Calculated properties

| Formula | Symmetry | System | Method | Remark | Cell volume per atom [A^3/atom] | experiment |
|---|---|---|---|---|---|---|
| LuScGe$_{2}$O$_{7}$ | C2 | - | SevenNet-0+D3(BJ) (machine-learned potential) | - | 13.0 | - |
| CNH6F | R3m | +1% biaxial strain in the (0001) plane | r²SCAN+D3(BJ) | - | 8.2 | - |
| Mg2CoZn2Cd | C2/m | - | DFT-HSE06 | - | 17.7 | - |
| Ag$_{2}$CdSiSe$_{4}$ | I$\bar{4}$2m | +1% uniaxial strain along [001] | DFT-HSE06 | - | 26.0 | - |
| cubic dimagnesium silicide | - | +2% biaxial strain in the (111) plane | N12 | - | 20.5 | unstrained Mg2Si (Fm-3m): volume 21.34 Å³/atom (diffraction) |
| CaTl$_{2}$SiSe$_{4}$ | I$\bar{4}$2m | - | DFT-PBEsol | - | 26.7 | - |
| Ba2LaRuO6 | R-3, rhombohedral | - | MACE-MPA-0 (machine-learned potential) | not the ground state | 16.1 | Ba2LaRuO6 (P-1): volume 15.59 Å³/atom (diffraction) |
| Cs$_{3}$RbAu$_{4}$ | Pm$\bar{3}$m | - | DFT (LDA) | - | 40.2 | - |
| In$_{2}$Au$_{4}$SbBi | Fmmm | - | PET-OMat-S (machine-learned potential) | - | 24.5 | - |
| 1T-stannic selenide | - | - | PET-MAD-S 1.6+D3(BJ) (machine-learned potential) | - | 26.1 | volume 25.74 Å³/atom (diffraction) |
| NaIrS2 | R-3m | - | MACE-MPA-0 (machine-learned potential) | - | 21.7 | - |
| Zn$_{5}$S$_{2}$Se$_{3}$ | Imm2 | -1.2% uniaxial strain along [010] | MACE-MPA-0 (machine-learned potential) | - | 22.2 | - |
| In$_{5}$GaAs$_{2}$Sb$_{4}$ | Cm | - | HISS+SOC | - | 31.0 | - |
| ZrIr | Cmcm | - | DFT-PBEsol | - | 17.3 | ZrIr (Pm-3m): volume 18.26 Å³/atom (diffraction) |
| Cd2ZrO4 | Imma | - | DFT-PBEsol | - | 14.1 | - |
| Ge$_{3}$SiO$_{8}$ | Cmmm | - | DFT-r2SCAN | - | 8.9 | - |
| Sr2PtH4 | I4/mmm | +2% biaxial strain in the (001) plane | DFT-r2SCAN | - | 15.1 | - |
| CsBaBr3 | I4/mcm | - | DFT-HSE06 | - | 46.8 | - |
| Al$_{4}$GeO$_{8}$ | C2/m | -1% uniaxial strain along [100] | DFT-r2SCAN | - | 9.8 | - |
| Ta$_{2}$RuN | P$\bar{6}$m2 | - | r²SCAN+rVV10 | - | 13.4 | - |
| Ba$_{3}$Hf$_{3}$Sb$_{5}$P | Cm | - | SevenNet-l3i5 (machine-learned potential) | - | 31.3 | - |
| Rb2KTeH | P4/mmm | - | DFT-r2SCAN | - | 33.8 | - |
| LaGaO3 | P63/mmc | - | DFT-PBEsol | - | 14.0 | LaGaO3 (Pnma): volume 11.74 Å³/atom (diffraction) |
| Zr$_{6}$Al$_{3}$CN$_{2}$ | C2/m | - | r²SCAN+D3(BJ) | - | 16.4 | - |
| Ti$_{2}$MoPd | P4/mmm | - | MACE-MPA-0 (machine-learned potential) | - | 15.9 | - |
| plattnerite (plumbic oxide) | - | - | SCAN+rVV10 | - | 14.0 | volume 13.87 Å³/atom (diffraction) |
| Mg$_{2}$SeCl$_{2}$ | P$\bar{3}$m1 | - | DFT (LDA) | - | 20.7 | - |
| gallium sesquitelluride (Ga$_{2}$Te$_{3}$) | I4$_{1}$md | +0.75% biaxial strain in the (001) plane | DFT-PBEsol | - | 34.8 | - |
| KBrF$_{2}$ | P6$_{3}$/mmc | - | DFT-r2SCAN | - | 23.9 | - |
| Cu$_{3}$Sc$_{2}$AlO$_{6}$ | C2/m | - | DFT (LDA) | - | 11.3 | - |
| AuSbO$_{4}$ | I$\bar{4}$ | - | DFT-HSE06 | - | 15.6 | - |
| Rh$_{2}$CuAl | P4/mmm | - | MACE-MPA-0 (machine-learned potential) | - | 13.4 | - |